{"formula": "AuSbTe4", "sg": "P2/m", "xc": "r2SCAN+rVV10", "magnetic moment [μ_B/atom]": 0.0}
{"formula": "B2 RuAl", "sg": "Pm-3m", "xc": "r2SCAN meta-GGA", "magnetic moment [μ_B/atom]": 0.0}
{"formula": "zinc diarsenide (ZnAs2)", "sg": "C2221", "expt.": "ZnAs2 (P21/c): volume 23.29 Å³/atom (diffraction)", "xc": "r2SCAN+rVV10", "atomic volume [Å3/atom]": 24}
{"formula": "monoclinic thulium(III) carbodiimide", "xc": "r2SCAN meta-GGA", "formation energy per atom [eV per atom]": -1.0}
{"formula": "AlSrH5", "sg": "Ama2", "xc": "r2SCAN+rVV10", "formation energy per atom [eV per atom]": -0.4}
{"formula": "B2 AuMg(110) slab", "xc": "r2SCAN meta-GGA", "E_surf [J m⁻²]": 0.9}
{"formula": "Zn26PbOS26", "sg": "P1", "xc": "r2SCAN meta-GGA", "atomic volume [Å3/atom]": 20}
{"formula": "YbGeTe2(100) slab", "sg": "Fd-3m", "xc": "r2SCAN+rVV10", "ionisation energy [eV]": 3.3}
{"formula": "AuCu3-type UGe3", "sg": "Pm-3m", "xc": "r2SCAN meta-GGA", "max. atomic moment [Bohr magnetons]": 1.79, "magnetization [T]": 0.00, "abs(P(EF)) [%]": 0.0, "E(lowest non-FM order) − E(FM) [meV per magnetic atom]": -91}
{"formula": "CuK6AsO2", "sg": "Cmmm", "xc": "r2SCAN+rVV10", "crystallographic density Dx [g/cc]": 2.65, "atomization energy per atom [eV per atom]": 2.75}
{"formula": "Nd2P2SeS", "sg": "P-1", "xc": "r2SCAN meta-GGA", "Wulff-averaged surface energy [J m⁻²]": 0.62, "Wulff area ratio A_{hkl}/A_total for the dominant form [%]": 43, "Wulff shape flatness": 1.68, "elongation of the equilibrium crystal shape": 1.04, "equilibrium crystal shape (ECS) sphericity Ψ": 0.82, "5 nm particle formation energy [eV per atom]": -1.605}
{"formula": "crystal of CdTe grown at anion share 1 and a temperature of 700 °C, with copper doping of 10^18.7 per cm³", "xc": "HSE (33% exact exchange) with PBEsol spin-orbit shift", "acceptor transition level relative to the VBM [eV]": 0.100}